{"compound": "hexagonal Y2OsGa3", "space_group": "P6_3/mmc", "method": "r2SCAN", "net magnetic moment [μB per atom]": 0.00}
{"compound": "orthorhombic Hg2BeTe3", "space_group": "Imm2", "system": "light: lamp, lifetime: 1, gap: HSE06, bands: semilocal", "method": "HSE06, with r2SCAN's spin-orbit correction", "calculated band gap in the cell [eV]": 0.73}
{"compound": "monoclinic WAl4", "space_group": "Cm", "method": "r2SCAN", "volume [Å³ per atom]": 15.8}
{"compound": "monoclinic HgWO4", "space_group": "C2/c", "method": "r2SCAN+U", "net magnetic moment [μB per atom]": 0.00}
{"compound": "cubic Y3ScO6", "space_group": "Ia-3", "method": "HSE06", "calculated band gap [eV]": 5.37}
{"compound": "Mn2GeO4", "space_group": "Pbam", "method": "PBEsol+DMFT at 600 K", "magnetic ions' share of the states at the poorer edge of the gap by DMFT, taken as 0 if there is no gap or a wide band sets it [%]": 0.00}
{"compound": "CuMnO2", "space_group": "C2/m", "method": "spin-polarised G₀W₀@r2SCAN (with PBEsol+U's spin-orbit coupling added)", "splitting of the conduction edge between the spins by G0W0 from r2SCAN with spin-orbit coupling [eV]": 0.00, "band gap by G0W0 from r2SCAN with spin-orbit coupling [eV]": 1.56, "margin from the conduction edge up to the lowest empty d level by G0W0 from r2SCAN with spin-orbit coupling [eV]": 0.00}
{"compound": "Cs3AlTe3", "space_group": "P21/c", "method": "HSE06", "calculated band gap [eV]": 3.07}
{"compound": "tetragonal VMnGa5", "space_group": "P4/mbm", "method": "r2SCAN", "net magnetic moment [μB per atom]": 0.00}
{"compound": "monoclinic Cu2Au5", "space_group": "C2/c", "system": "(31-2) face", "method": "r2SCAN", "surface energy [J/m²]": 1.00}
{"compound": "Er2Fe2Ge2C", "space_group": "C2/m", "method": "r2SCAN", "remark": "4f moments left out", "net magnetic moment [μB per atom]": 0.00}
{"compound": "FeSi", "space_group": "Pm-3m", "method": "r2SCAN", "density [g/cm³]": 6.87, "energy above competing phases [meV/atom]": 7, "cohesive energy [eV/atom]": 4.94, "states at Fermi level [per eV per atom]": 0.13, "measured": "FeSi (P213): density = 6.18 g/cm³"}
{"compound": "tetragonal YPt2Zn4", "space_group": "P4_2/mnm", "system": "(301) face", "method": "r2SCAN", "surface energy [J/m²]": 1.30}
{"compound": "tetragonal ScNi4As2", "space_group": "P4_2/mnm", "method": "r2SCAN", "density [g/cm³]": 7.75, "energy above competing phases [meV/atom]": -19, "cohesive energy [eV/atom]": 4.66, "states at Fermi level [per eV per atom]": 0.63}
{"compound": "tetragonal ordered MgSe0.5S0.5", "space_group": "P-4m2", "method": "diffusion Monte Carlo on cohesion (with LDA's fixed nodes, against r2SCAN)", "correction by diffusion Monte Carlo to the cohesive energy [eV per atom]": -0.05}
{"compound": "orthorhombic Sm2Co2Ga", "space_group": "Immm", "method": "the Hubbard-I limit (on PBEsol, with multiplets scaled to measurement)", "f ion's valence in the Hubbard-I limit": 3, "energy to bring an electron from the filled bands into the f shell, in the Hubbard-I limit [eV]": 1.42}